{"formula": "rs-Al₀.₇₅Sc₀.₂₅N with 12.5 cation% Lu", "case": "fully relaxed Al₃₀Sc₁₂Lu₆N₄₈ supercell, one special quasi-random structure", "xc": "GGA-PBEsol", "remark": "not checked against measurements", "a-axis lattice parameter [Å]": 4.272}
{"formula": "polar orthorhombic Hf₀.₅Zr₀.₅O₂ (space group 29) with a cation-site Ti fraction of 6.25%", "case": "(001) film, in-plane biaxial strain +2%, a single quasi-random Hf₁₅Zr₁₅Ti₂O₆₄ configuration", "xc": "r²SCAN+rVV10", "remark": "not checked against measurements", "a-axis lattice parameter [Å]": 5.348, "unit-cell edge b [Å]": 5.119, "lattice parameter c [Å]": 5.002}
{"formula": "strontium-doped ZrO₂ in the polar Pca2_1 phase, Sr on 3.12% of cation sites with compensating V_O on 1.56% of O sites", "case": "(111) film, in-plane biaxial strain -3%, a single quasi-random Zr₃₁SrO₆₃ configuration", "xc": "LDA", "remark": "not checked against measurements", "a-axis lattice parameter [Å]": 5.159, "unit-cell edge b [Å]": 4.971, "lattice parameter c [Å]": 5.003}
{"formula": "TiO₂ crystallized in the anatase phase", "case": "epitaxial (112) film at +1% misfit strain, C2/c symmetry, axes referred to the undistorted anatase cell, a ≤ b", "xc": "GGA-PBEsol", "remark": "not checked against measurements", "cell length a [Å]": 3.775, "cell parameter along the b axis [Å]": 3.775, "c [Å]": 9.609, "volume per formula unit [Å^3]": 34.22, "max. cell-angle deviation from 90° [deg]": 1.0}
{"formula": "alpha-NbPt₃", "case": "axes a < c < b", "xc": "r²SCAN", "a-axis length [Å]": 4.590, "unit-cell edge length b [Å]": 5.569, "c [Å]": 4.897, "measured": "a = 4.564, b = 5.534 Å (cell quoted from ICSD 645212, on the paper's own axes)"}
{"formula": "HfAg", "sg": "P4/nmm, No. 129", "xc": "r²SCAN", "a-axis length [Å]": 3.424, "c [Å]": 6.592}
{"formula": "wurtzite-type GaN with calcium substituted on 16.7% and zirconium on 16.7% of the cation sites", "case": "fully relaxed Ga₃₂Ca₈Zr₈N₄₈ supercell, one special quasi-random structure", "xc": "r²SCAN+rVV10", "remark": "not checked against measurements", "a-axis lattice parameter [Å]": 3.356, "lattice parameter c [Å]": 5.291}
{"formula": "layered hexagonal (held flat) AlN with Sc on 16.7% of the cation sites, with the dopants filling adjacent basal planes in turn", "case": "stress-free, Al40Sc8N48 cell", "xc": "GGA-PBEsol", "a-axis lattice parameter [Å]": 3.384, "lattice parameter c [Å]": 4.180}